Formula  Symmetry  System  Method  Remark  Average volume per atom [A^3/atom]  expt.
GaAlO3  R-3  -  SevenNet-l3i5 (machine-learned potential)  -  9.4  -
ScAlO3  R-3c  -  SevenNet-l3i5 (machine-learned potential)  -  9.7  ScAlO3 (Pnma): volume = 9.30 Å³/atom (293 K, diffraction)
Ti3Ta3Al2C4  P-3m1  biaxially strained by +1.2% in the (0001) plane  DFT-PBE  -  13.3  -
RuCoAl2  P4/mmm  -  DFT-PBE  -  12.7  -
Sr2AlTaTe6  C2/m  -  DFT-PBEsol  -  30.9  -
CdGePAs  R3m  [0001] axis strained uniaxially by -3%  PET-OMAD-S (machine-learned potential)  -  23.9  -
wurtzite-derived MgGeN2  -  biaxially strained by -0.75% in the (001) plane  DFT-PBE  -  11.9  -
ScMnNi4In2  R-3m  +0.75% biaxial strain in the (0001) plane  DFT-PBE  -  14.9  -
ordered PbS0.5Se0.5  Imma  -  PET-MAD-S 1.6 (machine-learned potential)  -  28.2  -
BaSrTi2O6  P4mm  -  rigid-ion Morse (force field)  doubtful  12.4  -
CrFe4  C2/m  [001] axis strained uniaxially by +1.2%  MACE-MPA-0 (machine-learned potential)  -  11.9  -
hcp Y  P6_3/mmc  -  PW91  -  32.5  volume = 33.01 Å³/atom (diffraction)
La2YAlO6  P4/mmm  -  DFT-PBEsol  -  13.2  -
InBN2  Pmmn  -  SevenNet-l3i5 (machine-learned potential)  -  11.9  -
Bi3Te2Se  P-3m1  -  PBE+D3(BJ)  -  32.1  -
TaAl  P-6m2  -  DFT-PBE  -  17.3  -
Co3Ag3Sn2  Pmm2  biaxially strained by +1% in the (100) plane  DFT-PBE  -  16.6  -
tetragonal BaFe2As2  I4/mmm  [001] axis strained uniaxially by -1.6%  PET-OMat-S (machine-learned potential)  -  20.0  unstrained BaFe2As2 (I4/mmm): volume = 20.43 Å³/atom (293 K, diffraction)
Mo2Rh3  P-3m1  -  DFT-PBEsol  -  14.4  -
LuScNiO4  I4mm  -  MACE-MPA-0 (machine-learned potential)  -  11.4  -
K2NiF4-type Sr2SnO4  I4/mmm  -  DFT-PBEsol  -  14.8  -
Cu2CoSnSe4  Fmm2  +3% uniaxial strain along [001]  MACE-MPA-0 (machine-learned potential)  -  23.1  unstrained Cu2CoSnSe4 (I-42m): volume = 22.72 Å³/atom (diffraction)
NbP2O6  Pbca  -  DFT-PBEsol  -  13.0  -
Pb3SnTi2O9  Pmm2  +3.6% biaxial strain in the (010) plane  PET-OMat-S (machine-learned potential)  -  15.2  -
Zr3GeO8  Pmmm  +1% uniaxial strain along [010]  LAK  -  12.4  unstrained Zr3GeO8 (I-42m): volume = 10.91 Å³/atom (diffraction)
alpha-quartz SiO2  P3221  at 3 GPa  BKS (force field)  -  11.9  SiO2 (P3221) at ambient pressure: volume = 12.55 Å³/atom (diffraction)
8H-ZnS  P63mc  -  PET-OMat-S (machine-learned potential)  -  20.2  volume = 19.71 Å³/atom (8-layer polytype, diffraction)
ordered Ge0.3125Si0.6875  Pm  -  DFT-PBEsol  -  20.9  -
Cd  I4/mmm  -  optB88-vdW  -  23.6  Cd (P63/mmc): volume = 21.59 Å³/atom (diffraction)
Ba2SnTiO6  P4mm  -  SevenNet-l3i5+D3(BJ) (machine-learned potential)  -  13.8  -
ordered Ga0.375Al0.625N  P3m1  P3m1 site ordering, fraction of unlike pairs = 38%  PET-MAD-S 1.6 (machine-learned potential)  -  10.8  -
wurtzite AlAs  P6_3mc  -  PET-MAD-S 1.6+D3(BJ) (machine-learned potential)  -  22.6  AlAs (F-43m): volume = 22.67 Å³/atom (diffraction)